Formula  Symmetry  System  Functional  Remark  Result  measured
GaBNP  P3m1  -  DFT (PBEsol)  -  shear sound speed (polycrystalline) 5.192 km/s; Debye temperature from elastic constants 752.4 K  -
sellaite (magnesium fluoride)  -  -  GLLB-SC  -  calculated energy band gap 12.7 eV  band gap 12.2 eV
zinc-blende aluminum antimonide  -  (001) biaxial strain, ε = +3%  GW (G0W0@LDA)  -  calculated smallest valence-to-conduction band gap at the same k-point 1.608 eV  unstrained AlSb (zincblende, F-43m): smallest direct gap 2.3 eV (295 K, critical point E0, electroreflectance)
Li (lithium)  Fm-3m  (110) biaxial strain, ε = +2.4%  DFT (PBEsol)  doubtful  energy difference ΔE with respect to the unstrained lattice 1.271 meV atom⁻¹  -
AlB2-type niobium diboride  P6/mmm  ε = +2% along [11-20], all other strain components zero  r2SCAN meta-GGA  -  ρ(300 K) 11 μΩ·cm  unstrained NbB2 (AlB2 type, P6/mmm): resistivity 32 μΩ cm (298 K)
Ta2MoN3  P-6m2  -  DFT (PBEsol)  -  in-plane ρλ product 10.78 10⁻¹⁶ Ω m²; ρλ figure of merit for c-axis transport 16.29 10⁻¹⁶ Ω m²; ν_VRH 0.262; isotropic aggregate V_P 6.929 km/s; shear sound speed (polycrystalline) 3.935 km/s; Debye temperature from elastic constants 596.6 K  -
Si2As2O  Cmc21  -  DFT (PBEsol)  -  volume per atom 20 Å3/atom  -
HfTi2N3  I4/mmm  -  r2SCAN meta-GGA  -  bulk elastic modulus 278 GPa  -
Cu  Fm-3m  -  PET-OMAD-S (machine-learned potential)  -  isotropic aggregate V_P 4.869 km/s; shear sound speed (polycrystalline) 2.354 km/s; Debye temperature from elastic constants 350.8 K  longitudinal speed of sound 4660 m/s (ultrasonic), transverse speed of sound 2.27 km/s (298 K), Debye temperature 310 K (fcc, approximate, temperature dependent)
TiSiC2  R3m  -  WC  -  enthalpy of formation -0.1 eV atom⁻¹  -
TaNb2CN2  P3m1  -  PET-MAD-S 1.6 (machine-learned potential)  -  lowest optical-branch frequency at the BZ center (negative for an imaginary mode) 120.2 cm^-1  -
BaFe2P2  I4/mmm  -  DFT (PBEsol)  -  calculated energy band gap 0.0 eV  -
hexagonal sodium phosphide  P63/mmc  (0001) biaxial strain, ε = -2%  DFT (PBEsol)  -  energy difference ΔE with respect to the unstrained lattice 5.680 meV atom⁻¹; direction-averaged in-plane stress σ_ip (positive for tension) -1.611 GPa  -
Ca3MgO4  Pm-3m  -  DFT (PBEsol)  -  ρ_calc 3.408 g/cm³; mean distance to the closest neighbouring atom 2.333 angstrom; lattice parameter a 4.666 angstrom; average distance between Ca and its 6 nearest neighbours 2.333 angstrom; average distance between Mg and its 6 nearest neighbours 2.333 angstrom  -
rock-salt titanium carbide  -  -1.5% axial strain in the [111] direction  r2SCAN meta-GGA  -  near-Fermi-level density of states (DOS, window half-width ≈ 0.2 eV) 0.132 states/eV per atom; isotropically averaged Drude plasma energy 3.828 eV; intraband plasma energy for polarisation parallel to the basal plane 3.747 eV; ħω_p,c 3.986 eV; bulk resistivity × MFP, directional mean 23.15 10⁻¹⁶ Ω m²; in-plane ρλ product 24.63 10⁻¹⁶ Ω m²  -
β-silicon carbide  -  -2% axial strain in the [110] direction  revPBE+D3(BJ)  -  electron effective mass m* 0.29 m_e  unstrained SiC (3C, F-43m): electron mass 0.32 m_e (conductivity)
AlB2-type hafnium diboride  -  -  DFT (PBEsol)  doubtful  ρ(300 K) 5 μΩ·cm  resistivity 11 μΩ cm
NiCu2Al  F-43m  -  r2SCAN meta-GGA  -  near-Fermi-level density of states (DOS, window half-width ≈ 0.2 eV) 0.383 states/eV per atom; mean magnitude of the group velocity on the Fermi surface 8.411 10⁵ m/s; isotropically averaged Drude plasma energy 8.006 eV; bulk resistivity × MFP, directional mean 6.686 10⁻¹⁶ Ω m²  -
Na2BeO2 (sodium beryllate)  I4/mmm  -  DFT (PBEsol)  -  ρ_calc 2.240 g/cm³; mean distance to the closest neighbouring atom 1.802 angstrom; lattice parameter a 3.376 angstrom; lattice parameter c 11.32 angstrom; mean distance between the beryllium site and the 2 closest atoms 1.440 angstrom  -
InAl2N3  I-4m2  -3% biaxial strain in the (001) plane  DFT (PBEsol)  -  lattice parameter a 3.137 angstrom; lattice parameter c 14.23 angstrom; ρ_calc 5.001 g/cm³; mean distance to the closest neighbouring atom 1.930 angstrom; distance from nitrogen to the closest atom in its first coordination shell 1.889 angstrom; longest N–X distance (X = first-shell neighbor) 2.119 angstrom  -
Zn4Te3O  P-43m  -  PET-OMAD-S (machine-learned potential)  -  shear sound speed (polycrystalline) 2.178 km/s; Debye temperature from elastic constants 254.7 K  -
Ti3WAl2C2  P3m1  -  PET-MAD-S 1.6 (machine-learned potential)  -  enthalpy of formation -0.7 eV atom⁻¹  -
hcp Y  P63/mmc  -  DFT (PBEsol)  doubtful  ρ(300 K) 51 μΩ·cm  resistivity 57 μΩ cm (298 K)
NaIn  Fd-3m  -  PET-OMat-S (machine-learned potential)  -  bulk elastic modulus 22 GPa  -
B2 PdCu  Pm-3m  -1.5% biaxial strain in the (110) plane  DFT-LDA  -  mean magnitude of the group velocity on the Fermi surface 3.783 10⁵ m/s  -
AlB2-type yttrium diboride  -  -  DFT (PBEsol)  -  lattice parameter a 3.274 angstrom; lattice parameter c 3.823 angstrom; ρ_calc 5.172 g/cm³; mean distance to the closest neighbouring atom 2.156 angstrom; distance from yttrium to the closest atom in its first coordination shell 2.688 angstrom; longest Y–X distance (X = first-shell neighbor) 2.688 angstrom  a = 3.298, c = 3.843 Å (hexagonal), density 5.05 g/cm³ (AlB2 type, calculated from lattice parameters)
3C-silver  -  9 GPa  DFT (PBE)  -  elastic stiffness coefficient c44 62.13 GPa; ν_VRH 0.371; isotropic aggregate V_P 4.221 km/s; shear sound speed (polycrystalline) 1.913 km/s; Debye temperature from elastic constants 252.5 K  Ag (Fm-3m) at ambient pressure: transverse speed of sound 1.61 km/s (isotropic), Debye temperature 215 K (representative value); Ag (cubic, Fm-3m) at ambient pressure: C44 45.5 GPa (single crystal, 298 K, adiabatic); Ag (fcc, Fm-3m) at ambient pressure: Poisson's ratio 0.37, longitudinal speed of sound 3640 m/s (293 K)
ordered K0.5Li0.5  Pm-3m  -  DFT (PBEsol)  -  bulk elastic modulus 6 GPa  -
AlCu3  P-6m2  -  DFT (PBEsol)  -  phonon resistivity ρ_ph perpendicular to c at T = 300 K 4.846 μΩ·cm; ρ_c (phonon-limited, 300 K) 3.378 μΩ·cm; 300 K electron mean free path 26.92 nm  -
cubic aluminum arsenide  -  -1% axial strain in the [001] direction  r2SCAN meta-GGA  doubtful: the result may have an error that comes from the set-up or the analysis  electron effective mass m* 0.33 m_e  unstrained AlAs (F-43m): electron mass 0.71 m_e (low temperature)
rock-salt scandium antimonide  -  -  DFT (PBEsol)  -  bulk elastic modulus 72 GPa  bulk modulus 58 GPa (powder, synchrotron X-ray diffraction under pressure)
NbTiMo2  Cmmm  -  DFT (PBEsol)  without LO-TO splitting  highest phonon wavenumber at q = 0 (without LO–TO splitting) 248 cm^-1  -